When CrMnGaN [P-3m1, no. 164] is calculated with DFT (r2SCAN), the mean atomic volume is 11.7 A^3/atom.
When TlV2O4(IO3)3 [Ima2, no. 46] is calculated with DFT (r2SCAN), the mean atomic volume is 15.2 A^3/atom. Experimentally, it has a volume of 15.23 Å³/atom (293 K, diffraction).
We ran r2SCAN+rVV10 on Rb2NpS3 [C2/m, no. 12] and found that its mean atomic volume is 29.5 A^3/atom.
We ran DFT (r2SCAN) on Ti9NbZn2 [P4/mmm, no. 123] and found that its mean atomic volume is 16.7 A^3/atom.
When Sc2IrAl3 [P63/mmc, no. 194] is calculated with DFT (r2SCAN), the mean atomic volume is 17.0 A^3/atom.
When Rb2MnTe2 [Ibam, no. 72] is calculated with r2SCAN+rVV10, the mean atomic volume is 38.7 A^3/atom. Experiment gives it a volume of 39.08 Å³/atom (diffraction).
When RbTbSnBr6 [P312, no. 149] is calculated with r2SCAN+rVV10, the mean atomic volume is 38.1 A^3/atom.
We ran DFT (r2SCAN) on BaSrNi2P2 [P-3m1, no. 164] and found that its mean atomic volume is 20.9 A^3/atom.
When Y6MgS8 [Fm-3m, no. 225] is calculated with DFT (r2SCAN), the mean atomic volume is 22.1 A^3/atom.
We ran DFT (r2SCAN) on YCu2Al9 [I41/amd, no. 141] and found that its mean atomic volume is 16.4 A^3/atom.
When BaZnGa [P-6m2, no. 187] is calculated with DFT (r2SCAN), the mean atomic volume is 28.6 A^3/atom.
We ran DFT (r2SCAN) on Nb3Mn [Fm-3m, no. 225] and found that its mean atomic volume is 16.7 A^3/atom.
We ran r2SCAN+U on BiFe(SeO3)3 [P212121, no. 19] and found that its mean atomic volume is 15.2 A^3/atom.
When Sr6Sb2N [P21/c, no. 14] is calculated with r2SCAN+rVV10, the mean atomic volume is 32.3 A^3/atom.
We ran r2SCAN+rVV10 on Fr2SiP2 [Ibam] and found that its mean atomic volume is 33.9 A^3/atom.
We ran DFT (r2SCAN) on Eu5(BO3)3Cl [C2221, no. 20] and found that its mean atomic volume is 14.4 A^3/atom.
We ran r2SCAN+U on MgNi2IrO6 [R3, no. 146] and found that its mean atomic volume is 10.2 A^3/atom.
When C16H16Se4 [P21/c, no. 14] is calculated with r2SCAN+rVV10, the mean atomic volume is 11.3 A^3/atom.
When AgCu2PdCl6 [R-3, no. 148] is calculated with r2SCAN+rVV10, the mean atomic volume is 20.8 A^3/atom.
When CaAu6Zn2 [P6/mmm, no. 191] is calculated with DFT (r2SCAN), the mean atomic volume is 21.1 A^3/atom.
When La(SeO3)F [P21/c] is calculated with DFT (r2SCAN), the mean atomic volume is 15.4 A^3/atom.
When Mg4Ag [R-3m, no. 166] is calculated with DFT (r2SCAN), the mean atomic volume is 21.0 A^3/atom.
When Tl3ReClF6 [P4/mbm, no. 127] is calculated with DFT (r2SCAN), the mean atomic volume is 20.0 A^3/atom.
We ran DFT (r2SCAN) on ZrIr2Zn [Fm-3m, no. 225] and found that its mean atomic volume is 15.7 A^3/atom.